Formula; Space group; Theory; Result; experimental value
K3YF6; Fm-3m; HSE06 hybrid DFT; calculated Eg (direct) 8.04 eV; -
Bi2Sn2Ge5Te10; R3m; HSE06 hybrid DFT; calculated Eg (direct) 0.44 eV; -
pyrite-type magnesium ditelluride; -; HSEsol; "calculated Eg (direct) 1.81 eV; mass density 5.43 g/cm3; formation energy with respect to competing phases -45 meV/atom"; -
RbCdAs; No. 62; HSE06 hybrid DFT; calculated Eg (direct) 0.33 eV; -
silicon (Si); No. 180; HSE06 hybrid DFT; calculated Eg (direct) 2.09 eV; Si (phase not stated): smallest direct gap 3.4 eV (4.2 K, at the Γ point)
Rb2ScF5; No. 123; HSE06 hybrid DFT; calculated Eg (direct) 8.47 eV; -
CeMgF6; Fm-3m; HSE06 hybrid DFT; calculated Eg (direct) 5.25 eV; -
Fe2SeI4; No. 5; r2SCAN meta-GGA; calculated Eg (direct) 1.28 eV; -
Cs2K2AuBi; No. 187; HSE06 hybrid DFT; calculated Eg (direct) 1.15 eV; -
CsBaAsP6; No. 11; HSE06 hybrid DFT; calculated Eg (direct) 2.25 eV; -
half-Heusler ZrNiSn; F-43m; r2SCAN meta-GGA; calculated Eg (direct) 1.16 eV; smallest direct gap 1.0 eV (half-Heusler, single crystal, optical reflectivity with Kramers-Kronig analysis)
Ac2O3; P-3m1; r2SCAN meta-GGA; calculated Eg (direct) 4.33 eV; -
ordered Sr0.5Ca0.5MnOS; No. 156; r2SCAN meta-GGA; calculated Eg (direct) 2.47 eV; -
FrGdV2O7; No. 160; r2SCAN meta-GGA; calculated Eg (direct) 3.40 eV; -
Cs2Tl2Bi; No. 87; GGA-PBE; calculated Eg (direct) 0.33 eV; -
HgZn2F6; No. 31; HSE06 hybrid DFT; calculated Eg (direct) 3.17 eV; -
Na3Al3Sb4; I-43d; HSE06 hybrid DFT; calculated Eg (direct) 1.15 eV; -
KLaSiS4; No. 4; r2SCAN+rVV10; calculated Eg (direct) 3.13 eV; -
Na2B2F7(BF4); No. 1; GGA-PBEsol; calculated Eg (direct) 7.47 eV; -
cobalt trifluoride (CoF3); No. 167; r2SCAN+rVV10; calculated Eg (direct) 1.11 eV; -
AlSiCN; P3m1; r2SCANh; "calculated Eg (direct) 1.52 eV; mass density 3.19 g/cm3"; -
Tl2WO4; P-3m1; HSE06 hybrid DFT; calculated Eg (direct) 4.24 eV; -
Cs3FeF5; P4/mmm; r2SCAN+U; calculated Eg (direct) 3.34 eV; -
TlLaCu2O4; No. 123; HSE06 hybrid DFT; calculated Eg (direct) 2.39 eV; -
CsBe2F5; No. 150; GGA-PBE; calculated Eg (direct) 7.01 eV; -
AgScSe2; No. 109; HSE06 hybrid DFT; calculated Eg (direct) 2.10 eV; -
thallium calcium bromide (TlCaBr3); No. 62; HSE06 hybrid DFT; calculated Eg (direct) 4.88 eV; -
InAl4P5; I-4; r2SCANh; "calculated Eg (direct) 2.89 eV; mass density 2.94 g/cm3; formation energy with respect to competing phases 2 meV/atom"; -
Ag2AuSbS3; No. 9; HSE06 hybrid DFT; calculated Eg (direct) 2.26 eV; -
Cs2PtSb2; Cmcm; HSEsol; "calculated Eg (direct) 1.68 eV; mass density 5.68 g/cm3"; -
NaLi5(CO3)3; P1; HSE06 hybrid DFT; "calculated Eg (direct) 6.92 eV; mass density 2.21 g/cm3; formation energy with respect to competing phases 23 meV/atom"; -
Na6Si2O7; P1; HSE06 hybrid DFT; calculated Eg (direct) 5.16 eV; -